DFT results

Within TASK, the Pb_Sn defect in CaSnS2 (space group No. 129) (1 in 8) is found to have a calculated widest gap near the Fermi level of 1.156 eV and a calculated gap between filled and empty levels of 1.156 eV.
Within r2SCAN+rVV10, Mn substituting for V in NbVO5 (space group Pnma) (1 in 4) is found to have a calculated widest gap near the Fermi level of 1.316 eV and a calculated gap between filled and empty levels of 1.316 eV.
Within HSE06, the V_O^{0} defect (site 3 of 4) in Lu2Si2O7 (lutetium pyrosilicate) (space group No. 14) (44-atom cell) is found to have a calculated widest gap near the Fermi level of 4.286 eV and a calculated gap between filled and empty levels of 4.286 eV. When undoped Lu2Si2O7 (C2/m) is measured, the optical gap is 7.15 eV (10 K, exciton peak in synchrotron VUV luminescence excitation).
Within r2SCAN, the Al_In^{0} defect in In4GaAl3Sb8 (space group No. 42) (32-atom cell) is found to have a calculated widest gap near the Fermi level of 0.723 eV and a calculated gap between filled and empty levels of 0.723 eV.